## InScN$_{2}$ [P3m1]
PW91 results
electron effective mass m*: 0.20 m_0

## NbMoS4, sheet, +0.75% uniaxial strain in its plane, at right angles to a shortest lattice vector
DFT (PBEsol) results
electron work function: 6.04 eV

## InAlNSb [P3m1]
r2SCAN+SOC results
average DOS within approximately ±0.2 eV of the Fermi level: 0.182 states/eV per atom

## KLaHfTiO6 [F-43m], at 3 GPa
DFT (PBEsol) results
electron effective mass m*: 0.59 m_0

## ZnSe [P63mc], on the lattice of ZnS
PET-OMat-S (machine-learned potential) results
remark: without LO-TO splitting
highest optical phonon frequency at Γ: 267 1/cm
experiment: unstrained ZnSe (zinc blende, F-43m): highest zone-centre phonon 205 cm⁻¹ (powder, 300 K, Raman scattering)

## Hf$_{3}$TiO$_{8}$ [I$\bar{4}$2m]
rVV10+U results
electron effective mass m*: 3.65 m_0

## cubic tripotassium antimonide [Fm$\bar{3}$m], under 3 GPa
GW (G0W0 from LDA) results
computed E$_{g}$ (direct): 2.635 eV
experiment: K3Sb (cubic, Fm-3m): band gap 1.4 eV (p-type)

## SnGe3O8 [Immm], +2.4% uniaxial strain along [010]
PBE+D3 results
hole effective mass (harmonic mean over directions): 1.377 m_0

## rock-salt sodium bromide [Fm$\bar{3}$m], (111) in-plane biaxial strain of +1.5%
PBE+SOC results
energy difference ΔE with respect to the unstrained lattice: 1.345 meV per atom
mean in-plane normal stress in the tension-positive convention: 0.512 GPa

## VNi$_{3}$Si$_{4}$ [Pm]
MACE-MPA-0 (machine-learned potential) results
mean atomic volume: 12.5 Å³ per atom

## Cs$_{5}$AuSb$_{2}$ [R$\bar{3}$m]
DFT (PBE) results
electron effective mass m*: 0.20 m_0

## Mn$_{6}$ZnGeC$_{2}$ [P4/mmm], under uniaxial strain of +1.5% in the [001] direction, other dimensions fixed
AM05 results
average DOS within approximately ±0.2 eV of the Fermi level: 0.773 states/eV per atom
spin polarization near the Fermi level: -34.44 %
largest atomic spin magnetic moment: 1.930 μB

## dysprosium oxide telluride [I4/mmm], lattice parameters set to Ce$_{2}$O$_{2}$Te values
DFT (PBE) results
magnetization M: 1.97 μ_B/atom

## Pb2HfNbO6 [P4/mmm], (110) biaxial strain, ε = +1.2%
DFT (PBEsol) results
average DOS within approximately ±0.2 eV of the Fermi level: 0.437 states/eV per atom
energy difference ΔE with respect to the unstrained lattice: 4.099 meV per atom
mean in-plane normal stress in the tension-positive convention: 4.255 GPa

## stannite-type Cu$_{2}$HgSiTe$_{4}$
DFT (PBEsol) results
formation enthalpy: -0.08 eV atom⁻¹

## Cu2NF [P-4m2]
r2SCAN+D3(BJ) results
average DOS within approximately ±0.2 eV of the Fermi level: 0.327 states/eV per atom
⟨v$_{F}$⟩: 3.544 10⁵ m/s